DFT results

When monoclinic Cs2H2STe (Pm, monoclinic) is calculated with GW (G0W0@r2SCAN), the theoretical band gap is 5.00 eV. We ran TASK on tetragonal Ge2SiC (P-4m2, tetragonal) and found that its theoretical band gap is 0.00 eV. When monoclinic SrInClBr2 (P2_1/m, monoclinic) is calculated with DFT-PBEsol, the theoretical band gap is 2.71 eV. When tetragonal LaRu2Si2N (I4/mmm, tetragonal) ([110] axis strained uniaxially by +1.5%) is calculated with DFT-r2SCAN, the theoretical band gap is 0.00 eV. We ran HSE12 on trigonal AlPbO3 (P-31m, trigonal) ([11-20] axis strained uniaxially by -1%) and found that its theoretical band gap is 1.86 eV. When monoclinic AgAl2O3Br (Cm, monoclinic) (same cell size and shape as AgAl2O3I) is calculated with DFT-PBEsol, the theoretical band gap is 0.85 eV. We ran DFT-HSE06 on Ag5BrI4 (I4/mmm) (-2% biaxial strain in the (110) plane) and found that its theoretical band gap is 1.74 eV. We ran r2SCANh on KClF2 (R-3m) and found that its theoretical band gap is 4.71 eV. We ran optB86b-vdW on monoclinic YScIn2N4 (P2/m, monoclinic) ((001) in-plane biaxial strain of +1.2%) and found that its theoretical band gap is 1.58 eV. We ran DFT-HSE06 on Hf3ZrTi2N6 (P4/mmm) and found that its theoretical band gap is 0.00 eV. When orthorhombic ordered Ga0.4Al0.6P0.8As0.2 (Imm2, orthorhombic) (under 8 GPa) is calculated with GW (G0W0@r2SCAN), the theoretical band gap is 2.09 eV. Experiment gives BiTaO4 (P-1) a band gap of 3.06 eV (powder, UV-vis diffuse reflectance). We ran evGW0@r2SCAN on monoclinic bismuth tantalate (P2/c, monoclinic) and found that its theoretical band gap is 3.99 eV. When orthorhombic Sc3VO4Br4 (Fmm2, orthorhombic) (under 3 GPa) is calculated with vdW-DF, the theoretical band gap is 0.51 eV. In the lab, unstrained AgGaO2 (3-layer polytype, R-3m) shows a band gap of 2.5 eV (powder, diffuse reflectance). When delafossite silver gallium oxide (R-3m, rhombohedral) (strained +6.75% in shear between [1-100] and [11-20]) is calculated with GW (G0W0@PBEsol), the theoretical band gap is 1.60 eV. When tetragonal CoPt8 (I4/mmm, tetragonal) is calculated with HSE03, the theoretical band gap is 0.00 eV. We ran HISS on rhombohedral ordered In0.6Ga0.4N (R3m, rhombohedral) and found that its theoretical band gap is 1.74 eV. When tetragonal DyIrSi3 (I4mm, tetragonal) is calculated with DFT-HSE06, the theoretical band gap is 0.00 eV. We ran DFT-PBEsol on tetragonal ScLi2Sb (P4/mmm, tetragonal) and found that its theoretical band gap is 0.00 eV. We ran evGW0@r2SCAN on rhombohedral NaIrSe2 (R3m, rhombohedral) (same cell size and shape as NaIrS2) and found that its theoretical band gap is 1.42 eV. We ran MVS on tetragonal RbZn4P2As (P4/mmm, tetragonal) and found that its theoretical band gap is 1.13 eV. When tetragonal LaPdGe2Si (I4mm, tetragonal) is calculated with MS2, the theoretical band gap is 0.00 eV. As measured, Ar (Fm-3m) has an optical gap of 12.06 eV (n=1 exciton in vacuum-ultraviolet absorption). We ran r2SCAN+D3(BJ)-ATM+SOC on Ar (Pm-3n) and found that its theoretical band gap is 9.30 eV. When BAs (zincblende, F-43m) is measured, the band gap is 1.82 eV. We ran DD-r2SCANH on wurtzite boron arsenide (P6_3mc, hexagonal) and found that its theoretical band gap is 1.85 eV. When monoclinic Zr2TaCN (C2, monoclinic) is calculated with DFT-HSE06, the theoretical band gap is 0.00 eV. When tetragonal Ca4ZnAl (P4/mmm, tetragonal) is calculated with WC, the theoretical band gap is 0.00 eV. When tetragonal Mo2CuRh (I4/mmm, tetragonal) (same cell size and shape as Mo2IrRh) is calculated with r2SCAN+rVV10, the theoretical band gap is 0.00 eV. As measured, CdP2 (P43212) has a band gap of 2.06 eV (single crystal, 300 K). We ran DFT-HSE06 on alpha-cadmium diphosphide and found that its theoretical band gap is 2.13 eV. When tetragonal NaMgBN2 (I-4m2, tetragonal) is calculated with DFT (LDA), the theoretical band gap is 1.78 eV. We ran DFT-PBEsol on monoclinic ordered Mg0.75Cd0.25S0.25Se0.25Te0.5 (Cm, monoclinic) (under 4 GPa) and found that its theoretical band gap is 1.65 eV. When tetragonal ordered Cd0.5Zn0.5S (P-4m2, tetragonal) is calculated with evGW@r2SCAN, the theoretical band gap is 2.99 eV. We ran DFT-HSE06 on orthorhombic V2CSi (Pmn2_1, orthorhombic) (same cell size and shape as Mo2CSi) and found that its theoretical band gap is 0.00 eV. We ran DFT-r2SCAN on In2AlGaN2Sb2 (Pm) and found that its theoretical band gap is 0.00 eV.